First-principles data

ordered Al0.25In0.75P (P-43m) (-1% strain applied along the [111] axis) was studied in PBEsol, where its theoretical energy band gap equals 1.17 eV. Experiment gives Al0.25In0.75P (alloy, P63mc) a band gap of 2.05 eV (nanostructure, 300 K, cathodoluminescence). Within HSE06, ordered Cd0.5Zn0.25Hg0.25Te (Pm) is found to have an ω_max(Γ) of the simulation cell of 166.5 cm⁻¹ and an energy of mixing ΔE_mix (reference states: CdHgTe2 and CdZnTe2, both in space group Pmc21) of 5.083 meV atom⁻¹. ZrTiSi (Fmmm) was studied in r²SCAN, where its resistivity ρ at 300 K equals 28.2 μΩ cm. Within HSE06, Na2Pd3O4 (Immm) is found to have a longest Na–X distance (X = first-shell neighbor) of 2.352 Å. Be2CdZn2S5 (R3m) was studied in PBEsol, where its lowest zone-center optical phonon frequency (negative if imaginary) equals 42.39 cm⁻¹, its ε_∞ (isotropic average) equals 5.895, its long-wavelength index of refraction (isotropic average) equals 2.428 and its optical anisotropy Δn (n_e − n_o) equals 0.074. iron monosilicide (Pm-3m) (at p = 6 GPa) was studied in PET-OMAD-S (machine-learned potential), where its VRH shear modulus G equals 138.5 GPa, its Young's modulus E in the Hill approximation equals 354.7 GPa, its second-order elastic constant C11 equals 424.3 GPa, its second-order elastic constant C12 equals 191.9 GPa, its second-order elastic constant C44 equals 155.7 GPa and its Hill-averaged Poisson ratio equals 0.281. Experimentally, FeSi (P213) at ambient pressure has a shear modulus of 116.5 GPa (ultrasonic interferometry with synchrotron X-rays) and a Young's modulus of 312 GPa (polycrystal, 273 K, flexural resonance). Within r²SCAN, La7Al (Fm-3m) (using the La7In cell parameters) is found to have a mean density of states in a window of roughly ±0.2 eV centred on E_F of 1.343 states/eV per atom. Within N12, Pd2PtCu (P4/mmm) (remark: without LO-TO splitting) is found to have a highest Γ-point phonon frequency of 229 cm⁻¹. BaCu2GeSe4 (I222) (+1.5% biaxial strain in the (001) plane) was studied in rev-vdW-DF2, where its elastic strain energy equals 2.403 meV atom⁻¹ and its mean in-plane stress (negative in compression) equals 0.963 GPa. Na2GeCl4 (Cmmm) was studied in PBEsol, where its VRH shear modulus G equals 10.04 GPa, its Young's modulus E in the Hill approximation equals 25.18 GPa, its ω_max(Γ) of the simulation cell equals 223.4 cm⁻¹, its Hill-averaged Poisson ratio equals 0.253, its polycrystalline longitudinal elastic wave velocity v_l equals 3.518 km/s and its polycrystalline transverse sound velocity equals 2.022 km/s. Within PBEsol, CaMgAsH (P4/nmm) (remark: without LO-TO splitting) is found to have a highest Γ-point phonon frequency of 883 cm⁻¹. Within r²SCAN, Cu2ZnCl4 (P-42m) is found to have a lowest zone-center optical phonon frequency (negative if imaginary) of 45.47 cm⁻¹. BaLaGa4 (P6/mmm) was studied in HSE06, where its volume equals 26.5 Å³/atom. Within optB88-vdW, Pb3SiGe4 (Amm2) is found to have a mean density of states in a window of roughly ±0.2 eV centred on E_F of 0.211 states/eV per atom. ordered Cs0.5Rb0.5Mg0.25Cd0.75P (Fmm2) was studied in r²SCAN, where its average bond length from Cd to its 4 closest atoms equals 2.724 Å. RuPdAl2 (P4/mmm) was studied in RPA@r2SCAN (remark: doubtful: the cell and its end members may not have kept one structure), where its energy of mixing ΔE_mix (reference states: PdAl and RuAl, both in space group Pm-3m) equals -88.45 meV atom⁻¹. ordered K1.5Na0.5Mo0.5W0.5O4 (P3m1) (+0.5% strain applied along the [11-20] axis) was studied in SOGGA, where its volume equals 17.1 Å³/atom. brownmillerite Sr2In2O5 (Ima2) ((100)-plane biaxial strain: +2.4%) was studied in PBEsol, where its theoretical energy band gap equals 1.03 eV. Fe2CoSn3 (Cmmm) was studied in r²SCAN, where its ρ_calc equals 7.988 g cm⁻³, its average nearest-neighbor distance equals 2.668 Å, its a equals 5.283 Å, its lattice constant b equals 9.196 Å, its lattice parameter c equals 4.509 Å and its average Fe-site bond length (10 nearest neighbors) equals 2.677 Å. In5AlN3P3 (P3m1) ([0001], [1-100] shear strain component = +5.4%) was studied in HSE06, where its theoretical energy band gap equals 0.00 eV. RbY2TlS4 (P-6m2) was studied in r²SCAN, where its formation enthalpy equals -1.96 eV per atom. TaMo2SiC4 (P3m1) was studied in PBEsol, where its second-order elastic constant C44 equals 67.98 GPa, its Hill-averaged Poisson ratio equals 0.379, its polycrystalline longitudinal elastic wave velocity v_l equals 6.255 km/s, its polycrystalline transverse sound velocity equals 2.758 km/s and its Debye temperature from elastic constants equals 401.4 K. Within r²SCAN, Cu2AuIn (P4/mmm) is found to have a formation enthalpy of -0.06 eV per atom. LaPt2CuSi2 (P-3m1) was studied in PBEsol, where its bulk modulus B_0 equals 140 GPa. SrAgSn (Imm2) was studied in PET-OMAD-S (machine-learned potential), where its volume equals 26.2 Å³/atom. Within AM05, Si4GeC3 (P-43m) is found to have a mean density of states in a window of roughly ±0.4 eV centred on E_F of 0.198 states/eV per atom and an energy of mixing ΔE_mix (reference states: SiC and SiGe, both in space group F-43m) of 404.0 meV atom⁻¹. Ta10AgAu (C2/m) was studied in r²SCAN, where its volume equals 17.8 Å³/atom. Cs4BeSb2 (R-3m) was studied in LDA, where its formation enthalpy equals -0.41 eV per atom. ordered BeSe0.5Te0.5 (I-42d) was studied in r²SCAN, where its formation enthalpy equals -0.68 eV per atom. Within r²SCAN, InAl5P6 (C222) is found to have a polycrystalline longitudinal elastic wave velocity v_l of 7.322 km/s, a polycrystalline transverse sound velocity of 4.145 km/s and a Debye temperature from elastic constants of 495.5 K. Zr2Co2NiPd (C2/m) was studied in SevenNet-0 (machine-learned potential), where its formation enthalpy equals -0.39 eV per atom. Ba4ZnAl (P4/mmm) was studied in PBEsol (remark: without LO-TO splitting), where its highest Γ-point phonon frequency equals 178 cm⁻¹.